- FeLaTe3 (space group Pm-3m): r²SCAN+rVV10 DOS within ~0.2 eV of E_F 1.190 states/eV per atom, spin polarisation in the vicinity of the Fermi level -64.04 %, maximum local spin moment 2.995 μ_B
- B3 zinc monoxide: revPBE energy relative to wurtzite 7.35 meV/atom
- HfVS4 (space group P2/m): PBE+D3(BJ) mean Hf-site bond distance (CN = 6) 2.508 Å
- HfVCN (space group R3m): r²SCAN+rVV10 DOS within ~0.2 eV of E_F 0.440 states/eV per atom, average electron speed at the Fermi level 4.074 10⁵ m/s
- cubic niobium(III) nitride: r²SCAN+rVV10 (remark: without LO-TO splitting) highest Γ-point phonon frequency 390 cm-1
- BiSbO4 (bismuth antimonate) (space group Cmmm): GW (G0W0@PBE) calculated E_g 1.64 eV
- orthorhombic strontium tin oxide (space group Pnma), +2% uniaxial deformation along [010]: DFT (PBE) average volume per atom 13.9 Å³ per atom; vs expt.: unstrained SrSnO3 (Pnma): volume = 13.07 Å³/atom (diffraction)
- h-BN (space group P63/mmc): PET-OMat-S (machine-learned potential) (remark: doubtful: it includes the strain energy of another functional's geometry) ΔE_f -1.31 eV/atom; vs expt.: formation enthalpy = -254.4 kJ/mol (hexagonal, 298 K)